Calculated properties

r2SCAN meta-GGA gives tetragonal Ga3Al2N2Sb3 [I-4m2] a mean atomic volume of 20.2 Å^3/atom.
PET-OMat-S (machine-learned potential) gives rhombohedral Co3PtGeSi3 [R3] a Hill-averaged shear modulus GH of 66.92 GPa, a Hill Young's modulus EH of 179.7 GPa, a C11 of 281.5 GPa, a C12 of 146.7 GPa, a C13 of 136.4 GPa and a C33 of 314.4 GPa.
optB88-vdW gives Sn2PtS3Se3 [P3m1] a mean atomic volume of 23.8 Å^3/atom.
r2SCAN+SOC predicts that scheelite lanthanum niobate (+3% uniaxial strain along [001]) has a calculated smallest direct gap of 4.796 eV. Experiment gives unstrained LaNbO4 (monoclinic fergusonite, C2/c) a band gap of 4.35 eV (powder, UV-vis diffuse reflectance).
WC gives tetragonal HfTiLi2 [P4mm] a formation energy from the elements of 0.13 eV per atom.
DFT (PBEsol) gives calcite-type ScBO3 [R-3c] a C44 of 78.18 GPa, a highest Gamma-point phonon wavenumber of the calculated cell of 1216 cm^-1, a Poisson's ratio (Hill) of 0.297, a polycrystalline longitudinal elastic wave velocity vl of 9.004 km s⁻¹, a transverse acoustic velocity vT in polycrystalline form of 4.835 km s⁻¹ and an elastic Debye temperature θD of 746.7 K.
HSE06 hybrid DFT predicts that monoclinic AgAuSe2 [C2/m] (on the lattice of AgAuS2) has a near-Fermi-level density of states (DOS, window half-width ≈ 0.2 eV) of 0.071 states/eV per atom.
HSE03 predicts that tetragonal ZrTiNi [P4/nmm] has a lowest zone-centre optic mode frequency (negative when imaginary) of 64.31 cm^-1.
DFT (PBEsol) gives tetragonal Fe3GaAl2 [P4/mmm] (-1.2% biaxial strain in the (001) plane) a mean atomic volume of 11.4 Å^3/atom.
DFT-LDA predicts that tetragonal Ti4FeS4 [I4/m] (remark: doubtful: it includes the strain energy of another functional's geometry) has an E_mix (ref. Ti5S4 and Fe5S4, both I4/m) of -163.0 meV/atom.
BEEF-vdW predicts that cubic TiRh3 [Pm-3m] (+3% uniaxial strain along [111]) has a lowest zone-centre optic mode frequency (negative when imaginary) of 137.3 cm^-1.
HSE06 hybrid DFT predicts that tetragonal LiMg2AlO4 [I-42m] has a calculated smallest direct gap of 6.122 eV.